{"compound": "Ga2Cu2Se3Te", "space_group": "C2", "system": "+2.4% shear strain between [100] and [010]", "method": "SevenNet-l3i5 (machine-learned potential)", "remark": "without LO-TO splitting", "highest phonon wavenumber at q = 0 (without LO–TO splitting) [cm⁻¹]": 226}
{"compound": "SnZr5", "space_group": "Cmmm", "method": "HSE06", "remark": "doubtful: the average over energy may be far from the value at the Fermi level itself, and can even change the other way", "DOS within ~0.2 eV of E_F [states/eV per atom]": 0.735}
{"compound": "hexagonal-diamond Ge", "space_group": "P63/mmc", "system": "+1% uniaxial strain along [1-100]", "experiment": "unstrained Ge (Fd-3m): volume 22.63 Å³/atom (diffraction)", "method": "rSCAN", "average volume per atom [A^3/atom]": 23}
{"compound": "PtVTi2", "space_group": "P4/mmm", "method": "PBEsol", "Debye temperature from elastic constants [K]": 361.8}
{"compound": "Pb2CdS3", "space_group": "Immm", "method": "PBEsol", "lowest ω_opt(Γ) (< 0 if imaginary) [cm⁻¹]": -31.46}
{"compound": "BaSrGa4", "space_group": "P6/mmm", "method": "HSE06", "remark": "doubtful: it includes the strain energy of another functional's geometry", "formation enthalpy [eV atom⁻¹]": -0.5}
{"compound": "CrB-type niobium monoboride", "system": "+1.5% biaxial strain in the (010) plane", "method": "r2SCAN+SOC", "DOS within ~0.2 eV of E_F [states/eV per atom]": 0.221, "mean magnitude of the group velocity on the Fermi surface [10⁵ m/s]": 5.919, "total energy per atom referenced to zero strain [meV per atom]": 9.821, "average in-plane stress (σ_xx + σ_yy)/2 (tensile > 0) [GPa]": 8.983}
{"compound": "Na2HgTe2", "space_group": "P21/m", "system": "on the lattice of In2HgTe2", "method": "r2SCAN", "DOS within ~0.2 eV of E_F [states/eV per atom]": 0.618}
{"compound": "Li2ThSnSe4", "space_group": "P2/m", "method": "PBEsol", "remark": "without LO-TO splitting", "highest phonon wavenumber at q = 0 (without LO–TO splitting) [cm⁻¹]": 242}
{"compound": "chalcopyrite TlAgSe2", "space_group": "I-42d", "system": "-1.5% biaxial strain in the (100) plane", "experiment": "unstrained TlAgSe2 (P-31m): volume 28.01 Å³/atom (diffraction)", "method": "PET-OMAD-S (machine-learned potential)", "average volume per atom [A^3/atom]": 28}
{"compound": "ScGe", "space_group": "Cmcm", "system": "+3% shear strain between [001] and [100]", "method": "r2SCAN", "remark": "without LO-TO splitting", "highest phonon wavenumber at q = 0 (without LO–TO splitting) [cm⁻¹]": 278}
{"compound": "ordered InBr0.6I0.4", "space_group": "C2/m", "method": "PBEsol", "average volume per atom [A^3/atom]": 36}